Calculated properties

BaBeTiO₄ (P6₃, #173); r²SCAN; magnetic moment 0.00 μB/atom
Fe₂GaAl₃ (P4mm, #99), spin polarisation off; r²SCAN; shear modulus 122 GPa; Young's modulus 294 GPa
Na₅LiBi₂ (P-4m2, #115); r2SCAN+rVV10; volume 25.6 Å³/atom
YCo4B4 (P42/nmc); GGA-PBEsol; magnetic moment 0.00 μB/atom
LuBe₂C₂ (P-3m1, #164); the learned potential PET-MAD, at its own relaxed structure and not DFT's; volume in a learned potential, at its own relaxed structure 9.80 Å³ per atom; formation energy in a learned potential, at its own relaxed structures -0.282 eV per atom; energy above rivals in a learned potential, at its own relaxed structures 126 meV per atom
ScNiAs (Pnma, #62); GGA-PBE; formation energy -1.02 eV/atom
ScFe₆Be₆ (Immm, #71); r²SCAN; density 5.25 g/cm³; energy above competing phases 142 meV/atom; cohesive energy 4.27 eV/atom; states at Fermi level 0.38 per eV per atom
Ca₂GeO₄ (calcium orthogermanate) (Cmce, #64); r²SCAN; volume 11.6 Å³/atom [observed: Ca2GeO4 (Pnma): volume 14.46 Å³/atom (295 K, diffraction)]
Lu₄Rh₇As₆ (Im-3m, #229); r²SCAN; calculated band gap 0.00 eV
IBr₂Cl₅ (P1, #1); rVV10; magnetic moment 0.00 μB/atom
Mg(IO3)2 (P3); HSE06+D3; formation energy -0.89 eV/atom
Cu2MgS2 (P-3m1); r2SCAN+rVV10; magnetic moment 0.00 μB/atom
TaBrCl₄ (Pmmn, #59); HSE06; calculated least direct gap 4.04 eV
MgCN₂ (magnesium cyanamide) (I-4m2, #119); r2SCANh; calculated band gap 4.91 eV
AgGaP₂Se₆ (P-31c, #163); r²SCAN; density 4.77 g/cm³; energy above competing phases 21 meV/atom; cohesive energy 3.04 eV/atom [observed: AgGaP2Se6 (β, trigonal): density 5.05 g/cm³ (calculated from lattice parameters, X-ray density)]
Ac₂CuNiO₅ (Cmmm, #65); r²SCAN; calculated band gap 0.46 eV
PrIr₂B₂ (Fddd, #70), spin polarisation off; GGA-PBE; formation energy -0.71 eV/atom
Cs₂SiN₂ (C2/m, #12); r2SCAN+rVV10; shear modulus 16 GPa; Young's modulus 40 GPa
Pd3P (Pnma), (110) surface; r²SCAN; surface energy 1.27 J/m2
KCeGeSe₄ (P2₁, #4); r²SCAN; largest atomic moment 1.02 μB; magnetisation 0.06 T; lead of parallel spins over the best other order -3 meV per magnetic atom
PmBi (F-43m, #216), spin polarisation off; r²SCAN; formation energy -0.65 eV/atom
UO₃ (uranium trioxide) (P2₁2₁2₁, #19); r²SCAN; density 8.80 g/cm³; energy above competing phases 17 meV/atom; cohesive energy 6.71 eV/atom [observed: density 8.85 g/cm³ (η, X-ray)]
NiF4 (Cmce), no spin; r2SCAN+U; volume 11.0 Å³/atom
ZrH3 (R-3c); r²SCAN; volume 7.5 Å³/atom